Calculated properties

| compound | symmetry | functional | volume per atom [Å^3/atom] | measured |
|---|---|---|---|---|
| rhombohedral Ti2BBr2 | R-3m | rev-vdW-DF2 | 18.0 | - |
| triclinic CuTaRe2S4 | P-1 | DFT-r2SCAN | 17.2 | - |
| tetragonal LaIrAl4Si2 | P4/mmm | DFT-r2SCAN | 18.3 | - |
| orthorhombic KPbBiF6 | Cmcm | DFT-r2SCAN | 16.7 | - |
| NaMgScBr6 | Fdd2 | r2SCAN+rVV10 | 28.5 | - |
| hexagonal NdZnGa | P6_3mc | DFT-PBEsol | 21.0 | - |
| LaIr5 | P6/mmm | r2SCAN+rVV10 | 17.6 | volume = 17.63 Å³/atom (diffraction) |
| cubic CaIrInH6 | F-43m | DFT-PBEsol | 11.3 | - |